Calculated properties

PBE run on α-LiNOSi finished: ΔEf = -1.84 eV/atom
r2SCAN run on NaSe (space group P-62m) finished: ΔEf = -0.98 eV/atom [measured: formation enthalpy -194.2 kJ/mol, or -1.006 eV/atom]
r2SCANh run on Ba2RuH4 (space group P42/mnm) finished: ΔEf = -0.56 eV/atom
PBE run on LaPuSn (space group No. 139) finished: ΔEf = -0.51 eV/atom
r2SCAN run on KMoO6V (space group No. 8) finished: ΔEf = -2.33 eV/atom
PBEsol run on PaN2 (space group C2/m) finished: ΔEf = -1.58 eV/atom
r2SCAN+rVV10 run on LiCu3Se3 (space group I4/mmm) finished: ΔEf = -0.39 eV/atom
r2SCAN+U run on Fe4Li2O7 (space group No. 4) finished: ΔEf = -1.78 eV/atom
r2SCAN run on Mn3NiSi (space group No. 8) finished: ΔEf = -0.26 eV/atom
r2SCAN run on BLuNi4Zr (space group No. 216) finished: ΔEf = -0.11 eV/atom
r2SCAN+U+rVV10 run on Cl5Fe2Li (space group No. 141) finished: ΔEf = -1.31 eV/atom
PBE run on As2CeLi2 (space group No. 164) finished: ΔEf = -0.99 eV/atom
r2SCAN+rVV10 run on chalcopyrite copper aluminium disulphide finished: ΔEf = -0.98 eV/atom
r2SCAN+rVV10 run on MoBr3 (space group P63/mcm) finished: ΔEf = -0.77 eV/atom [measured: MoBr3 (phase not stated): formation enthalpy -283.7 kJ/mol (298.15 K, equilibrium measurements)]
r2SCAN+rVV10 run on Pr3Sb3Zr2 (space group No. 123) finished: ΔEf = -1.03 eV/atom
r2SCAN+U+rVV10 run on Br3Fe2N (space group No. 12) finished: ΔEf = -0.32 eV/atom
r2SCAN+U run on FeO4Rb2Ti (space group No. 82) finished: ΔEf = -2.32 eV/atom
r2SCAN run on antimony telluride iodide (space group No. 62) finished: ΔEf = -0.27 eV/atom [measured: SbTeI (C2/m): formation enthalpy -55.9 kJ/mol (at 298 K, by electromotive force measurements)]
PBE run on CP3V5 (space group No. 193) finished: ΔEf = -0.75 eV/atom
r2SCAN+rVV10 run on AsCdO6V (space group No. 8) finished: ΔEf = -1.82 eV/atom
r2SCAN+U run on α-manganese(II) molybdate finished: ΔEf = -2.05 eV/atom [measured: formation enthalpy -284.8 kcal/mol, or -2.058 eV/atom (298 K, solution calorimetry)]
r2SCAN+rVV10 run on InIr2Te4 (space group C2/m) finished: ΔEf = -0.23 eV/atom
PBE run on B4Ca5N6Ni2 (space group No. 99), NSP calculation finished: ΔEf = -0.93 eV/atom
r2SCAN run on BeGeSr (space group No. 194) finished: ΔEf = -0.45 eV/atom
r2SCAN run on double perovskite FeMn2O6Re finished: ΔEf = -1.75 eV/atom
r2SCAN run on EuGeLi2 (space group No. 225) finished: ΔEf = -0.46 eV/atom
r2SCAN+rVV10 run on Br5CsHg2 (space group No. 11) finished: ΔEf = -0.95 eV/atom
r2SCAN+rVV10 run on As3Hg2I (space group No. 15) finished: ΔEf = -0.13 eV/atom
r2SCAN run on Mg5Ag (space group Pmmn) finished: ΔEf = -0.06 eV/atom
r2SCAN+rVV10 run on BiI3Se2Sn2 (space group No. 36) finished: ΔEf = -0.48 eV/atom
r2SCAN+U run on F6KMo2Na (space group No. 139) finished: ΔEf = -2.34 eV/atom
r2SCAN run on LaRh3Ge2 (space group Imma) finished: ΔEf = -0.91 eV/atom